InAl2NP2 (Imm2, No. 44), Sn-for-In substitution (Sn_In), 1 of 5 replaced
functional: HLE17
calculated largest energy gap near the Fermi level: 0.646 eV
calculated energy of the lowest unoccupied state relative to the highest occupied state: 0.000 eV

CaLa2HfO6 (R3, No. 146), Bi-for-Hf substitution (Bi_Hf), 1 of 4 replaced
functional: WC
calculated largest energy gap near the Fermi level: 2.721 eV
calculated energy of the lowest unoccupied state relative to the highest occupied state: 0.129 eV

LN-type zinc metatitanate, Sn-for-Ti substitution (Sn_Ti), 1 of 8 replaced
functional: HSE
calculated largest energy gap near the Fermi level: 4.631 eV
calculated energy of the lowest unoccupied state relative to the highest occupied state: 4.631 eV
measured: undoped ZnTiO3 (R-3): band gap = 3.1 eV

WAlO4 (C2/m, No. 12), Ag-for-W substitution (Ag_W), 1 of 8 replaced
functional: r²SCAN
calculated largest energy gap near the Fermi level: 0.590 eV
calculated energy of the lowest unoccupied state relative to the highest occupied state: 0.590 eV

ordered In0.75Al0.25P0.75As0.25 (Pmm2, No. 25), Ge-for-As substitution (Ge_As), 1 of 4 replaced
functional: HSE
calculated largest energy gap near the Fermi level: 1.121 eV
calculated energy of the lowest unoccupied state relative to the highest occupied state: 0.000 eV

In6AlSb7 (R3, No. 146)
functional: r2SCANh
calculated largest energy gap near the Fermi level: 0.781 eV
calculated energy of the lowest unoccupied state relative to the highest occupied state: 0.781 eV

WSSe (P-6m2), Bi substituting for Se, 12.5% Bi
functional: HSE12
remark: doubtful: the k-mesh, or the interpolation on it, may be too coarse
calculated largest energy gap near the Fermi level: 0.474 eV
measured: WSSe (P3m1): optical gap = 1.84 eV (film, 1 layer, photoluminescence band centre)

NaBa3SbO6 (R-3c, No. 167), neutral Na on the Sb site (Na_Sb), 44-atom supercell
functional: DSH
remark: doubtful
calculated largest energy gap near the Fermi level: 2.544 eV